* TiV2WN4 (space group Pmm2): PBE average volume per atom 9 Å³ per atom
* InN4ScY2 (space group Cm): LDA hole conductivity effective mass (directional harmonic mean) 0.538 m_0
* osbornite (titanium mononitride): PBEsol density of electronic states g(E) within roughly 0.2 eV on either side of the Fermi level 0.399 states/eV per atom, average Fermi velocity 7.360 10⁵ m/s, Voigt–Reuss–Hill shear modulus 201.8 GPa, VRH-averaged elastic modulus E 495.2 GPa, stiffness matrix element C11 644.4 GPa, stiffness matrix element C12 131.2 GPa; vs measured: shear modulus 173 GPa (Brillouin scattering), Young's modulus 440 GPa, C11 625 GPa (cubic), C12 165 GPa (cubic)
* AlN4Sc2Y (space group I-4m2), -0.75% biaxial strain in the (001) plane: PET-OMat-S (machine-learned potential) average volume per atom 12 Å³ per atom
* SnGeSeTe (space group R3m), +1% uniaxial strain along [0001]: LDA (remark: without LO-TO splitting) highest phonon wavenumber at q = 0 (without LO–TO splitting) 175 cm^-1
* cubic BaSnO3 (space group Pm-3m): PBE0@PBE theoretical minimum direct energy gap 3.729 eV; vs measured: smallest direct gap 3.57 eV (cubic perovskite, single crystal, 300 K, STEM-EELS)
* orthorhombic chromium orthovanadate (space group Cmcm), +1.6% biaxial strain in the (010) plane: PET-OMat-S (machine-learned potential) (remark: not the ground state) strain energy E_s 3.939 meV atom⁻¹, average of the two in-plane principal stresses (tension taken as positive) 3.170 GPa
* AlAs2B (space group R3m), on the lattice of GaBAs2: SevenNet-l3i5 (machine-learned potential) lowest Γ-point phonon frequency excluding acoustic modes (imaginary reported as negative) 89.84 cm^-1
* VSn3S7Se (space group P3m1), -2% biaxial strain in the (0001) plane: r²SCAN density of electronic states g(E) within roughly 0.4 eV on either side of the Fermi level 0.256 states/eV per atom, electron spin polarization in an energy window around E_F 74.12 %, maximum atom-resolved spin moment 1.325 μB
* C5Si4Ti (space group R3m): PBE (remark: doubtful: it includes the strain energy of another functional's geometry) formation energy -0.2 eV/atom
* Cu2NPPb (space group P4/mmm): PET-OMat-S (machine-learned potential) (remark: without LO-TO splitting) highest phonon wavenumber at q = 0 (without LO–TO splitting) 593 cm^-1
* Ge2Sb2SeTe4 (space group Cm), -3% biaxial strain in the (010) plane: MACE-MPA-0 (machine-learned potential) average volume per atom 30 Å³ per atom
* HfNbPtSe6 (space group P3m1): r²SCAN (remark: doubtful: it includes the strain energy of another functional's geometry) formation energy -1.0 eV/atom
* Li2PdPtZn4 (space group R-3m), -2% uniaxial strain along [11-20]: PBEsol theoretical electronic band gap 0.0 eV
* monoclinic AlGaO3: PBE formation energy -2.4 eV/atom
* GaNbO4 (space group Cmmm): PBE average volume per atom 11 Å³ per atom; vs measured: GaNbO4 (C2): volume 12.59 Å³/atom (diffraction)
* BGaNP (space group Cm): PBEsol formation energy -0.2 eV/atom
* tungsten trisulphide (space group P6/mmm): PET-OMAD-S (machine-learned potential) Voigt–Reuss–Hill shear modulus 38.16 GPa, VRH-averaged elastic modulus E 98.11 GPa, stiffness matrix element C11 151.7 GPa, stiffness matrix element C12 37.91 GPa, stiffness matrix element C13 25.43 GPa, stiffness matrix element C33 209.5 GPa
* Sc2InGaO6 (space group Cm): PBEsol average volume per atom 13 Å³ per atom
* NaO5V2 (space group Pmmn), at 6 GPa: PBEsol net magnetic moment μ 0.0 μB per atom
* zinc-blende indium(III) phosphide: GLLB-SC electron band mass 0.07 m_0; vs measured: electron mass 0.077 m_e (conductivity)
* CoFe2Mn (space group R3m): PBE (remark: doubtful) density of electronic states g(E) within roughly 0.2 eV on either side of the Fermi level 1.407 states/eV per atom, average Fermi velocity 2.466 10⁵ m/s, electron spin polarization in an energy window around E_F -6.34 %, maximum atom-resolved spin moment 2.214 μB
* CaMg4Zr (space group P-6m2): PBE mass per unit volume 2.534 g/cm^3, average nearest-neighbor distance ⟨d_NN⟩ 3.020 Å, cell length a 6.023 Å, length of lattice vector c 9.534 Å, average nearest-neighbor distance at the 16-coordinate Zr site 3.513 Å
* C3Hf4N (space group R-3m), +1% biaxial strain in the (0001) plane, other dimensions held: r²SCAN density of electronic states g(E) within roughly 0.2 eV on either side of the Fermi level 0.139 states/eV per atom
* indium monotelluride (space group Fm-3m), at 1 GPa: PBE+D3 (remark: without LO-TO splitting) highest phonon wavenumber at q = 0 (without LO–TO splitting) 85 cm^-1
* barium aluminum niobate (space group Fm-3m): r2SCAN+rVV10 Voigt–Reuss–Hill shear modulus 108.9 GPa, VRH-averaged elastic modulus E 271.9 GPa, Poisson's ratio (Hill) 0.248, polycrystalline longitudinal sound velocity 7.087 km s⁻¹, polycrystalline shear wave velocity 4.100 km s⁻¹
* BaO6SrTa2 (space group P4/mmm): PBE formation energy -2.9 eV/atom
* Al4Pt3 (space group C2/m): r²SCAN density of electronic states g(E) within roughly 0.2 eV on either side of the Fermi level 0.199 states/eV per atom
* Ni3Sb (space group P6_3/mmc), +1% biaxial strain in the (0001) plane: PBEsol (remark: without LO-TO splitting) highest phonon wavenumber at q = 0 (without LO–TO splitting) 269 cm^-1
* LiOH (space group P4/nmm): LDA theoretical minimum direct energy gap 4.157 eV
* tungsten semicarbide (space group Pbcn): r²SCAN mass per unit volume 16.82 g/cm^3, average nearest-neighbor distance ⟨d_NN⟩ 2.108 Å, cell length a 4.722 Å, length of lattice vector b 6.082 Å, length of lattice vector c 5.219 Å, shortest interatomic distance involving W 2.108 Å; vs measured: a = 4.719, b = 6.017, c = 5.181 Å (single crystal, single-crystal X-ray diffraction, on the paper's own axes); W2C (hexagonal): density 17.3 g/cm³ (theoretical (fully dense), approximate)
* S2TeZn3 (space group I-4m2), -4.5% biaxial strain in the (001) plane, other dimensions held: Stillinger-Weber (force field) (remark: without LO-TO splitting) highest phonon wavenumber at q = 0 (without LO–TO splitting) 493 cm^-1